Computed values

| formula | symmetry | theory | V/N [Å^3/atom] | lab value |
|---|---|---|---|---|
| Y4TiSb5 | Pmmn | r2SCAN+rVV10 | 28.0 | - |
| ZnIn2SnSb4 | P-421m | r2SCAN+rVV10 | 32.8 | - |
| TlFeCO4 | P4/nmm | r2SCAN+U | 15.6 | - |
| Mn3MoSm2Ge4 | P-4m2 | r²SCAN | 18.7 | - |
| Ga2O3 (gallia) | I212121 | r2SCAN+U | 10.4 | Ga2O3 (C2/m): volume 10.44 Å³/atom (273 K, diffraction) |
| ReCoCu2AuGe | Pmma | r²SCAN | 13.7 | - |
| B9C3F15 | R-3 | rev-vdW-DF2 | 12.8 | - |
| Ag3VO4 (silver orthovanadate) | I-42m | r²SCAN | 15.2 | Ag3VO4 (C2/c): volume 14.55 Å³/atom (153 K, diffraction) |
| GaNbO3 | Fd-3m | r²SCAN | 14.4 | - |
| NbSnBaN3 | P21/c | r²SCAN | 19.6 | - |
| GaCaSb2 | Pmc21 | r²SCAN | 29.7 | - |
| Ni10Co13B6 | Fm-3m | PBEsol | 9.4 | - |
| FeSn2 | I4/mcm | r²SCAN | 19.2 | volume 18.92 Å³/atom (295 K, diffraction) |
| Ga7Fe21O40 | C2 | r2SCAN+U | 10.8 | - |
| YMn2Cm2O4NBr2 | P-4m2 | r²SCAN | 17.7 | - |
| Pd7NiTe | Amm2 | r²SCAN | 16.1 | - |
| MoYO3 | Pnma | r²SCAN | 12.1 | - |
| AlCo8Si4 | R-3m | r²SCAN | 10.6 | - |
| ZrSr3Se5 | P-6m2 | r²SCAN | 31.4 | - |
| half-Heusler TiIrSb | F-43m | r²SCAN | 19.3 | - |
| AgCr | P4/nmm | r²SCAN | 16.2 | - |
| Bi2Fe2O5 | P-3 | r2SCAN+U+rVV10 | 14.0 | - |
| TiMn3N3 | Pmmm | r²SCAN | 10.1 | - |
| RuW | P-6m2 | r²SCAN | 14.7 | - |